Calculated properties

δ-TiH₂ was studied in MS2, where its density of states N(E) averaged over approximately E_F ± 0.4 eV equals 0.451 states/eV per atom.

Within DFT-PBEsol, hexagonal WC is found to have a density of states N(E) averaged over approximately E_F ± 0.4 eV of 0.151 states/eV per atom, an intraband plasma frequency ω_p (isotropic average) of 3.313 eV, a basal-plane Drude plasma energy ħω_p of 3.349 eV, an unscreened plasma frequency along c of 3.241 eV, a direction-averaged ρλ of 24.80 10⁻¹⁶ Ω m² and a product of resistivity and electron mean free path in the ab plane of 23.51 10⁻¹⁶ Ω m².

tetragonal IrCu in P4/mmm, No. 123 was studied in DFT (r2SCAN), where its density of states N(E) averaged over approximately E_F ± 0.4 eV equals 1.299 states/eV per atom.

Within rSCAN, cubic PdRu₃ in Pm3̄m, No. 221 is found to have a density of states N(E) averaged over approximately E_F ± 0.4 eV of 1.131 states/eV per atom.

Within DFT (LDA), cubic Al₄Ni₃Co in Im3̄m, No. 229 is found to have a density of states N(E) averaged over approximately E_F ± 0.4 eV of 0.555 states/eV per atom and a largest atomic spin magnetic moment of 0.000 μB.

In the lab, Ta (Im-3m) shows a shear modulus of 69 GPa (bcc (A2)), a Young's modulus of 185 GPa (bcc, 293 K), a C11 of 267 GPa (single crystal, 300 K), a C12 of 158 GPa (bcc, single crystal) and a C44 of 82 GPa (bcc, 300 K, adiabatic). Within DFT-PBEsol, bcc Ta is found to have a density of states N(E) averaged over approximately E_F ± 0.4 eV of 1.273 states/eV per atom, a G_VRH of 68.40 GPa, an E_Hill of 185.1 GPa, a stiffness matrix element C11 of 286.4 GPa, a stiffness matrix element C12 of 170.9 GPa and a stiffness matrix element C44 of 76.58 GPa.

Within PW91, rock-salt TaC (remark: doubtful) is found to have a density of states N(E) averaged over approximately E_F ± 0.4 eV of 0.303 states/eV per atom.

rock-salt ScAs in Fm-3m was studied in DFT (LDA), where its density of states N(E) averaged over approximately E_F ± 0.4 eV equals 0.154 states/eV per atom, its G_VRH equals 60.10 GPa, its E_Hill equals 150.0 GPa, its stiffness matrix element C11 equals 228.3 GPa, its stiffness matrix element C12 equals 34.59 GPa and its stiffness matrix element C44 equals 43.22 GPa.

cubic Ta₃HfC₄ in Pm3̄m, No. 221 was studied in TPSS, where its density of states N(E) averaged over approximately E_F ± 0.4 eV equals 0.281 states/eV per atom.

Within DFT (LDA), AlRh in R-3m is found to have a density of states N(E) averaged over approximately E_F ± 0.4 eV of 0.338 states/eV per atom.

CdAg in Pm-3m was studied in DFT (LDA), where its density of states N(E) averaged over approximately E_F ± 0.4 eV equals 0.247 states/eV per atom.

Within DFT-PBEsol, cubic Al₄Rh₃Ni in Im3̄m, No. 229 is found to have a density of states N(E) averaged over approximately E_F ± 0.4 eV of 0.439 states/eV per atom, a G_VRH of 48.77 GPa, an E_Hill of 135.4 GPa, a highest Γ-point phonon frequency of the simulation cell of 358.7 cm⁻¹, a mixing enthalpy with respect to Pm3̄m NiAl and Pm3̄m RhAl of 34.94 meV per atom and a ν (Hill average) of 0.388.

Within DFT-PBEsol, pyrite-type RhSe₂ in Pa3̄, No. 205 (on the lattice of OsSe2) is found to have a density of states N(E) averaged over approximately E_F ± 0.4 eV of 0.651 states/eV per atom.

Within DFT (r2SCAN), AlB2-type TiB₂ is found to have a density of states N(E) averaged over approximately E_F ± 0.4 eV of 0.123 states/eV per atom.

Within DFT-PBEsol, rhombohedral MgY₂B₆ in R3̄m, No. 166 is found to have a density of states N(E) averaged over approximately E_F ± 0.4 eV of 0.316 states/eV per atom, a G_VRH of 136.1 GPa, an E_Hill of 319.6 GPa, a highest Γ-point phonon frequency of the simulation cell of 695.2 cm⁻¹, a mixing enthalpy with respect to P6/mmm YB₂ and P6/mmm MgB₂ of 32.23 meV per atom and a ν (Hill average) of 0.174.

Within DFT-PBEsol, Sc3RhAu2 in P-3m1 is found to have a density of states N(E) averaged over approximately E_F ± 0.4 eV of 0.686 states/eV per atom, a G_VRH of 36.74 GPa, an E_Hill of 100.5 GPa, a highest Γ-point phonon frequency of the simulation cell of 228.6 cm⁻¹, a mixing enthalpy with respect to Pm3̄m ScRh and Pm3̄m ScAu of 37.7 meV per atom and a ν (Hill average) of 0.367.

Experiment gives MgB2 (P6/mmm) a shear modulus of 115.6 GPa (polycrystal, 295 K, resonant ultrasound spectroscopy) and a Young's modulus of 385 GPa (single crystal, 60 mN load, inclusion grains in sintered sample, nanoindentation). Within DFT (LDA), AlB2-type MgB₂ in P6/mmm, No. 191 is found to have a density of states N(E) averaged over approximately E_F ± 0.4 eV of 0.224 states/eV per atom, a G_VRH of 131.0 GPa, an E_Hill of 309.2 GPa, a stiffness matrix element C11 of 455.7 GPa, a stiffness matrix element C12 of 69.84 GPa and a stiffness matrix element C13 of 38.70 GPa.

tetragonal HfCo₂Si₂ in I4/mmm, No. 139 was studied in DFT-PBEsol, where its density of states N(E) averaged over approximately E_F ± 0.4 eV equals 0.554 states/eV per atom, its G_VRH equals 114.7 GPa, its E_Hill equals 290.3 GPa, its stiffness matrix element C11 equals 327.7 GPa, its stiffness matrix element C12 equals 140.8 GPa and its stiffness matrix element C13 equals 142.2 GPa.

C14 Mg₂Ca was studied in DFT-PBEsol, where its density of states N(E) averaged over approximately E_F ± 0.4 eV equals 0.680 states/eV per atom.

Within DFT (r2SCAN), TaW in P4/nmm (2 + 2 superlattice) is found to have a density of states N(E) averaged over approximately E_F ± 0.4 eV of 0.626 states/eV per atom, an intraband plasma frequency ω_p (isotropic average) of 7.450 eV, a basal-plane Drude plasma energy ħω_p of 7.614 eV, an unscreened plasma frequency along c of 7.112 eV, a direction-averaged ρλ of 7.280 10⁻¹⁶ Ω m² and a product of resistivity and electron mean free path in the ab plane of 6.979 10⁻¹⁶ Ω m².

fcc Cu was studied in DFT (r2SCAN), where its density of states N(E) averaged over approximately E_F ± 0.4 eV equals 0.303 states/eV per atom.

tetragonal ordered YSb₀.₅P₀.₅ in P4/mmm, No. 123 was studied in r2SCAN+rVV10, where its density of states N(E) averaged over approximately E_F ± 0.4 eV equals 0.098 states/eV per atom.

Within DFT (r2SCAN), hexagonal Al₅W in P6₃22, No. 182 is found to have a density of states N(E) averaged over approximately E_F ± 0.4 eV of 0.173 states/eV per atom.

BeNi in Pm-3m was studied in DFT-PBEsol (remark: doubtful: the average over energy may be far from the value at the Fermi level itself, and can even change the other way), where its density of states N(E) averaged over approximately E_F ± 0.4 eV equals 0.384 states/eV per atom.

Within DFT-PBEsol, L12 ZnPt₃ is found to have a density of states N(E) averaged over approximately E_F ± 0.4 eV of 0.762 states/eV per atom.

Within DFT-PBE, α-MoB₂ in P6/mmm, No. 191 is found to have a density of states N(E) averaged over approximately E_F ± 0.4 eV of 0.493 states/eV per atom.

cubic Si₄Ge₃C in P4̄3m, No. 215 was studied in DFT-PBEsol, where its density of states N(E) averaged over approximately E_F ± 0.4 eV equals 0.106 states/eV per atom, its G_VRH equals 64.77 GPa, its E_Hill equals 159.6 GPa, its highest Γ-point phonon frequency of the simulation cell equals 568.8 cm⁻¹, its mixing enthalpy with respect to F4̄3m SiC and F4̄3m SiGe equals 257.5 meV per atom and its ν (Hill average) equals 0.232.

tetragonal Ba in I4/mmm, No. 139 was studied in DFT-PBEsol, where its density of states N(E) averaged over approximately E_F ± 0.4 eV equals 1.403 states/eV per atom, its intraband plasma frequency ω_p (isotropic average) equals 3.028 eV, its basal-plane Drude plasma energy ħω_p equals 3.031 eV, its unscreened plasma frequency along c equals 3.021 eV, its direction-averaged ρλ equals 22.86 10⁻¹⁶ Ω m² and its product of resistivity and electron mean free path in the ab plane equals 22.79 10⁻¹⁶ Ω m².

Within DFT-PBE, pyrite-type PtSb₂ in Pa3̄, No. 205 is found to have a density of states N(E) averaged over approximately E_F ± 0.4 eV of 0.158 states/eV per atom.

Within MS2, TiInN2 in P4/mmm (1 + 1 superlattice) is found to have a density of states N(E) averaged over approximately E_F ± 0.4 eV of 0.417 states/eV per atom.

Within DFT (r2SCAN), B1 ZrC is found to have a density of states N(E) averaged over approximately E_F ± 0.4 eV of 0.132 states/eV per atom.

Within DFT (LDA), cubic ordered Mo₃Si₀.₅Ge₀.₅ in Pm3̄, No. 200 is found to have a density of states N(E) averaged over approximately E_F ± 0.4 eV of 0.485 states/eV per atom, a G_VRH of 136.2 GPa, an E_Hill of 350.2 GPa, a highest Γ-point phonon frequency of the simulation cell of 327.1 cm⁻¹, a mixing enthalpy with respect to Pm3̄n Mo₃Si and Pm3̄n Mo₃Ge of 1.361 meV per atom and a ν (Hill average) of 0.285.